We ran r²SCAN+rVV10 on CsCoFeO4 (space group I-4) and found that its calculated smallest valence-to-conduction band separation at the same k-point is 1.28 eV.
When Be₃F₂H₄ (space group P1, No. 1) is calculated with r2SCAN, the average volume per atom is 10.1 Å^3/atom.
We ran PBE on Cs₂Hg₃S₄ (space group Ibam, No. 72) and found that its average volume per atom is 31.4 Å^3/atom. When Cs2Hg3S4 (Ibam) is measured, the volume is 29.19 Å³/atom (293 K, diffraction).
We ran r2SCAN on Li3MoCl6 (space group Cm) and found that its calculated band gap is 2.38 eV.
When AlLiO₂ (space group I4̄2d, No. 122) is calculated with TASK, the calculated E_g,dir^TASK − E_g,fund^TASK is 0.22 eV.
We ran r²SCAN+rVV10 on AgBaP (space group P6₃/mmc, No. 194) and found that its net spin moment is 0.00 μ_B/atom.
When AgRbSe (space group Cmcm, No. 63) is calculated with r²SCAN+rVV10, the average volume per atom is 31.1 Å^3/atom.
We ran r2SCAN on ScInF6 (space group R-3) and found that its net spin moment is 0.00 μ_B/atom.
When AlF₆LiRb₂ (space group P3̄m1, No. 164) is calculated with r2SCAN, the density is 3.63 g/cc, the decomposition energy ΔE_d (compound minus competing phases) is 24 meV/atom and the cohesive energy (E_coh) is 4.64 eV atom⁻¹.
When NaLi(BF4)2 (space group C2/m) is calculated with PBE, the formation energy per atom is -2.95 eV atom⁻¹.
We ran r2SCAN on Cl₃V (space group R3̄, No. 148) and found that its density is 2.62 g/cc and its cohesive energy (E_coh) is 3.75 eV atom⁻¹. As measured, it has a density of 2.82 g/cm³ (293 K, pyknometry) and a cohesive energy of 3.76 eV per atom (heats of formation).
When CrNb₃Se₆ (space group P6₃22, No. 182) is calculated with PBE, the largest local moment is 2.83 μ_B, the magnetic polarization J is 0.17 T, the absolute value of the spin polarization at E_F is 90 % and the energy by which FM order is favored over the best competing order is 22 meV per magnetic atom.
When AgCs₂PS₄ (space group I4̄, No. 82) is calculated with r²SCAN+rVV10, the formation energy per atom is -0.89 eV atom⁻¹.
We ran r2SCAN on O₆Ra₂SrU (space group P2₁/c, No. 14) and found that its net spin moment is 0.00 μ_B/atom.
When OTl₂ (space group P3̄m1, No. 164) is calculated with r²SCAN+rVV10, the density is 10.32 g/cc, the decomposition energy ΔE_d (compound minus competing phases) is -82 meV/atom and the cohesive energy (E_coh) is 3.20 eV atom⁻¹. When OTl2 (R-3m) is measured, the cohesive energy is 2.69 eV per atom (heats of formation). When OTl2 (rhombohedral, R-3m) is measured, the density is 10.36 g/cm³.
When Ac₂GaRbS₅ (space group I4/mcm, No. 140) is calculated with r2SCAN, the formation energy per atom is -1.94 eV atom⁻¹.
When Ba₂ClCuO₂ (space group P3̄m1, No. 164) is calculated with r²SCAN+rVV10, the calculated smallest valence-to-conduction band separation at the same k-point is 2.68 eV.
When Cd3SeS2I4 (space group Pm) is calculated with HSE06, the calculated smallest valence-to-conduction band separation at the same k-point is 2.31 eV, the density is 3.79 g/cc and the decomposition energy ΔE_d (compound minus competing phases) is 52 meV/atom.
When AsNi₂O₆ (space group P312, No. 149) is calculated with r2SCAN, the density is 5.76 g/cc, the decomposition energy ΔE_d (compound minus competing phases) is 70 meV/atom, the cohesive energy (E_coh) is 4.29 eV atom⁻¹ and the N(E_F) is 0.35 per eV per atom.
We ran r2SCAN on AgC₂K₂N₂ (space group I4/mmm, No. 139) and found that its formation energy per atom is -0.10 eV atom⁻¹.
When Co₂O₇Sr₃ (space group P1̄, No. 2) is calculated with r²SCAN+U, the average volume per atom is 17.4 Å^3/atom.
We ran r2SCAN on Bi₅Ni₅Sb₃Th₆ (space group P1, No. 1) and found that its density is 11.23 g/cc, its decomposition energy ΔE_d (compound minus competing phases) is -2 meV/atom and its cohesive energy (E_coh) is 4.95 eV atom⁻¹.
We ran r2SCAN on AuO₆Y₃ (space group P1̄, No. 2) and found that its formation energy per atom is -3.00 eV atom⁻¹.
We ran PBEsol, at 300 K with vibrations on half-Heusler LiMgP (space group F-43m) and found that its PBEsol volume at room temperature including vibrational effects is 18.05 Å^3/atom.